{"compound": "monoclinic MnKF4", "space_group": "P2_1/c", "system": "(010)-oriented surface, thickness t = 3.8 Å", "method": "PBEsol", "valence band maximum below the vacuum level [eV]": 6.21}
{"compound": "monoclinic ULi2Br6", "space_group": "C2/m", "system": "(110)-oriented surface, thickness t = 11.4 Å", "method": "PBEsol", "valence band maximum below the vacuum level [eV]": 5.04}
{"compound": "trigonal RhTaBaO6", "space_group": "P312", "system": "(11-20)-oriented surface, thickness t = 10.5 Å", "method": "HSE06", "valence band maximum below the vacuum level [eV]": 7.10}
{"compound": "In4AlAsSb4", "space_group": "Imm2", "system": "(100) surface, 9.0 Å film", "method": "HSE06", "valence band maximum below the vacuum level [eV]": 4.99}
{"compound": "orthorhombic MoYN3", "space_group": "Ama2", "system": "(100)-oriented surface, thickness t = 3.7 Å", "method": "r2SCAN+SOC", "valence band maximum below the vacuum level [eV]": 4.49}
{"compound": "SrTiO3", "space_group": "P21/m", "system": "(100) surface, 10.8 Å film", "method": "PBEsol", "valence band maximum below the vacuum level [eV]": 5.55, "lab value": "SrTiO3 (cubic perovskite, Pm-3m): ionisation energy 7.5 eV ((001) face, photoelectron spectroscopy)"}
{"compound": "trigonal ZrHf2S3Se3", "space_group": "P31m", "system": "two-dimensional (2D) nanosheet, layer count 2", "method": "r2SCAN", "remark": "doubtful", "valence band maximum below the vacuum level [eV]": 6.17}
{"compound": "NaLi2Sb", "space_group": "Fm-3m", "system": "(110) surface, 7.2 Å film", "method": "HSE06", "valence band maximum below the vacuum level [eV]": 4.15}